Simulation summary

1. Hg5SSeTe3 (space group R3m): PBEsol ΔE_f -0.14 eV per atom
2. WNbSi2C4 (space group P3m1): r²SCAN ΔE_f 0.04 eV per atom
3. Sr2Al3GaSe8 (space group Pm): r²SCAN ΔE_f -1.42 eV per atom
4. Nb-Pt-Al compound NbPt2Al (space group Fm-3m): HSE06 (remark: doubtful: it includes the strain energy of another functional's geometry) ΔE_f -0.77 eV per atom
5. iron vanadium silicide (FeV2Si2) (space group P4/mbm): PET-OMat-S (machine-learned potential) (remark: doubtful: it relaxed to a cell whose proportions differ from the given one's by over 8%) ΔE_f -0.43 eV per atom
6. CaScIn6 (space group P4/mmm): vdW-DF-C09 (remark: doubtful: it includes the strain energy of another functional's geometry) ΔE_f -0.37 eV per atom
7. Al3InN2P2 (space group P3m1): vdW-DF-cx (remark: doubtful: it includes the strain energy of another functional's geometry) ΔE_f -0.53 eV per atom
8. indium bismuth sulfide (InBiS2) (space group P2/c): BEEF-vdW (remark: doubtful: it includes the strain energy of another functional's geometry) ΔE_f -0.40 eV per atom
9. Mg-Co-Cu compound Mg4CoCu3 (space group P4/mmm): HSE06 ΔE_f -0.09 eV per atom
10. uranium disilicide (space group I41/amd): PBEsol+SOC (remark: doubtful: it includes the strain energy of another functional's geometry) ΔE_f -0.40 eV per atom; vs observed: formation enthalpy = -131 kJ/mol, or -0.451 eV/atom (direct-reaction calorimetry)
11. SnLaO2Br (space group Cm): MACE-MPA-0 (machine-learned potential) ΔE_f -2.42 eV per atom
12. hafnium aluminum germanide (HfAlGe) (space group Cmcm): LDA (remark: doubtful: it includes the strain energy of another functional's geometry) ΔE_f -0.51 eV per atom